With RPBE, we obtain for half-Heusler HoNiSb a formation enthalpy of -0.88 eV atom⁻¹.
Calculations on Li2B4O7 (space group I41cd) with MS2, Reuss's bound, as under hydrostatic pressure yield a bulk modulus K of 38 GPa.
With HSE06+D3, we obtain for halite (NaCl) a static ε$_r$ of 5.2. In the lab, it shows a static permittivity of 5.9 (rocksalt, at 1 kHz).
Calculations on rock-salt CaSe with rev-vdW-DF2 yield a V/N of 25.7 A^3/atom.
With revPBE, we obtain for K$_3$NaSn$_3$Se$_8$ (space group P4/nbm) a V/N of 35.3 A^3/atom.
Calculations on Ca$_2$N (space group R-3m) with DFT-r2SCAN yield a V/N of 23.9 A^3/atom. Experiment gives it a volume of 24.02 Å³/atom (298 K, diffraction).
With vdW-DF-cx, we obtain for rock-salt YSb (space group Fm-3m) a single-crystal elastic constant C33 of 166 GPa, a single-crystal elastic constant C44 of 23.3 GPa and a single-crystal elastic constant C66 of 23.3 GPa.
Calculations on CaIrO3 (space group Cmcm) with vdW-DF-cx yield a rigidity modulus μ of the isotropic aggregate of 76.6 GPa, an E$_{iso}$ of 200 GPa, a ν$_{iso}$ of 0.308, a single-crystal elastic constant C11 of 387 GPa, a single-crystal elastic constant C12 of 106 GPa and a single-crystal elastic constant C13 of 81.7 GPa.
With r²SCAN0, we obtain for Sm2Ti2O5S2 (space group I4/mmm) a cell parameter a of 3.795 Å and a length of lattice vector c of 23.052 Å. Experiment gives Sm2Ti2O5S2 (I4/mmm) a = 3.819, c = 22.964 Å (diffraction).
With PBE, under hydrostatic pressure, we obtain for wolframite-type MgWO$_4$ a bulk modulus K of 131 GPa. When it is measured, the bulk modulus is 160 GPa (wolframite, powder, high-pressure x-ray diffraction).
With r²SCAN+rVV10, we obtain for ThO$_2$ (space group Fm-3m) a cohesive energy of 8.27 eV atom⁻¹. As measured, ThO2 (Fm-3m) has a cohesive energy of 7.95 eV per atom (cubic, atomization enthalpy at 298 K, thermochemical cycle).
With DFT-PBEsol, we obtain for PbCrO4 (space group P21/c) a V/N of 14.5 A^3/atom. In the lab, it shows a volume of 14.67 Å³/atom (diffraction).
With HSE06, corrected for spin-orbit coupling, we obtain for anosovite-type Ta$_3$N$_5$ a calculated lowest direct bandgap of 2.48 eV.
With r²SCAN+rVV10, we obtain for alpha-GaTe (remark: without LO-TO splitting) a highest optical phonon frequency at Γ of 285 cm^-1. Experimentally, it has a highest zone-centre phonon of 283 cm⁻¹ (monoclinic layered, single crystal, 300 K, micro-Raman).
With PBE+D3, we obtain for sellaite (MgF$_2$) (remark: without LO-TO splitting) a highest optical phonon frequency at Γ of 504 cm^-1. Experiment gives MgF2 (P42/mnm) a highest zone-centre phonon of 515 cm⁻¹ (polarized Raman scattering at room temperature).
With DFT-r2SCAN, we obtain for orthorhombic Cr$_7$C$_3$ a formation enthalpy of 0.08 eV atom⁻¹. In the lab, Cr7C3 (Pnma) shows a formation enthalpy of -149.2 kJ/mol (298 K, adiabatic oxygen combustion calorimetry).